- Gd₂SiMoO₈ in I-4, #82, -1.5% biaxial strain in the (001) plane: CHGNet 0.3.0 (machine-learned potential) energy relative to the unstrained cell 4.100 meV/atom, mean in-plane stress, positive in tension -3.566 GPa
- TaSe2 in C2/m: optB88-vdW formation energy -0.8 eV per atom
- BiCdSe₂Cl, free-standing 2D crystal: HSE06@PBE computed smallest direct gap 1.461 eV
- Co3PdPt2 in P3m1, on the lattice of Co3PdNi2: DFT (PBEsol) mean distance to the nearest neighbour 2.426 Å, mean distance from the Pt site to its 12 nearest neighbours 2.577 Å
- AgY₂KO₄ in C2/m, #12, -2.4% biaxial strain in the (010) plane: DFT (PBEsol) longest distance from Ag to its first shell of neighbours 2.641 Å, strain normal to the (010) plane 1.599 %
- NbZrPbBaO₆ in F-43m, #216: SevenNet-l3i5 (machine-learned potential) formation energy -2.6 eV per atom
- Zr₂Ru₃N₅ in R-3m, #166: PET-OMat-S (machine-learned potential) formation energy -0.5 eV per atom
- wurtzite zinc monoxide in P6₃mc, #186: DFT (PBEsol) (remark: without LO-TO splitting) highest zone-center phonon 532 cm⁻¹; vs lab value: highest zone-centre phonon 552 cm⁻¹ (the silent B1 mode, at 10 K, by inelastic neutron scattering, on a single crystal)